First-principles data

PBEsol0 predicts that MgZnSe2 (No. 122) has an average volume per atom of 23.9 Å³ per atom.
HSE12s gives Nb2CoAl4 (No. 8) a D(E) averaged from about 0.2 eV below to about 0.2 eV above E_F of 0.232 states/eV per atom, a degree of spin polarisation around E_F of 10.34 % and a max. atomic spin moment m_s of 1.982 Bohr magnetons.
PBEsol predicts that Na2NbVS4 (P-6m2) has a directional harmonic mean hole mass ⟨1/m_h*⟩⁻¹ of 0.874 m_e, a shear modulus (VRH average) of 53.42 GPa, a VRH Young's modulus of 131.7 GPa, an elastic constant C11 of 170.2 GPa and an elastic constant C12 of 50.11 GPa.
rev-vdW-DF2 gives VSn2PtS8 (No. 164) a total magnetic moment per atom of 0.08 μ_B/atom.
HSE06 gives CaSnTeO6 (No. 149) a ΔH_f of -1.85 eV atom⁻¹.
PET-OMat-S (machine-learned potential) predicts that SrPdFeP2 (F222) has a shear modulus (VRH average) of 22.44 GPa, a VRH Young's modulus of 59.62 GPa, a frequency of the highest optical mode at Γ in the computed cell of 352.8 cm^-1, a polycrystalline Poisson's ratio ν (Hill average) of 0.328, an isotropic aggregate V_P of 3.940 km s⁻¹ and a speed of sound (shear waves, polycrystal) of 1.991 km s⁻¹.
r2SCAN predicts that Tl4Se5Te (No. 87) has a calculated E_g of 0.00 eV.
PBEsol gives RuNi2AlC (No. 123) a crystal density of 7.696 g/cm^3, a mean nearest-neighbor separation of 2.051 Å, an a-axis length of 3.755 Å, a length of lattice vector c of 3.940 Å and a ⟨d⟩ from the Ni site to its 2 NNs of 1.877 Å.
r2SCAN predicts that Ti8MoWNi6 (No. 139) has a ΔH_f of -0.27 eV atom⁻¹.
Experimentally, SiP (Cmc21) at ambient pressure has a volume of 20.64 Å³/atom (293 K, diffraction). PBEsol gives SiP (Pnnm) (at 8 GPa) an average volume per atom of 15.9 Å³ per atom.
PBEsol predicts that VW (No. 65) has a speed of sound (shear waves, polycrystal) of 2.578 km s⁻¹ and a Θ_D (elastic) of 354.8 K.
r2SCAN gives WRu5Si4 (No. 123) (remark: doubtful) a D(E) averaged from about 0.2 eV below to about 0.2 eV above E_F of 0.216 states/eV per atom.
PBEsol+SOC predicts that K2MnCl4Br2 (No. 139) (+2.4% strain applied along the [001] axis) has a max. atomic spin moment m_s of 2.879 Bohr magnetons and a magnitude of the largest atomic orbital magnetic moment of 0.003 Bohr magnetons.
SCAN predicts that Ga5AlP2As4 (Pmm2) (+1.8% shear strain between [010] and [001]) (remark: doubtful) has an electron effective mass of 0.09 m_e.
WC gives In4AlP3Sb2 (No. 119) (remark: doubtful: it includes the strain energy of another functional's geometry) a ΔH_f of -0.14 eV atom⁻¹.
CAM-B3LYP gives C4Cl4S3 (No. 2) (at 3 gigapascals) a calculated E_g of 5.77 eV.
LDA gives K2CaH4 (I4/mmm) a shear modulus (VRH average) of 16.25 GPa, a VRH Young's modulus of 39.64 GPa, an elastic constant C11 of 53.12 GPa, an elastic constant C12 of 7.38 GPa and an elastic constant C13 of 10.64 GPa.
HSE06 predicts that La2Pd4Ga3Si (No. 115) has an average volume per atom of 19.4 Å³ per atom.
r2SCAN gives TiCoGe (P-62m) (at 5 GPa) a reflectance at 589 nm of 56.92 %, a 589 nm refractive index of 3.553, an optical extinction coefficient at a wavelength of 589 nm of 3.502, a 193 nm refractive index of 1.932 and an optical extinction coefficient at a wavelength of 193 nm of 2.061.
SOGGA11 predicts that Hg3CdS4 (Amm2) has a ΔH_f of -0.28 eV atom⁻¹.
PBEsol gives Hf2TiPd4As4 (No. 6) a ΔH_f of -0.81 eV atom⁻¹.
LDA gives silver aluminate (AgAlO2) (No. 166) (cell parameters taken from AgGaO2) a calculated E_g (direct) of 2.729 eV.
PBEsol predicts that Mg2La2Sb2C (No. 139) has a lowest ω_opt(Γ) (< 0 if imaginary) of 65.74 cm^-1.
r2SCAN+rVV10 gives W2CrSe4Te2 (P3m1) (+1.5% biaxial strain in the (0001) plane) an E_strained − E_unstrained of 6.115 meV/atom and an average in-plane stress (tensile positive) of 2.892 GPa.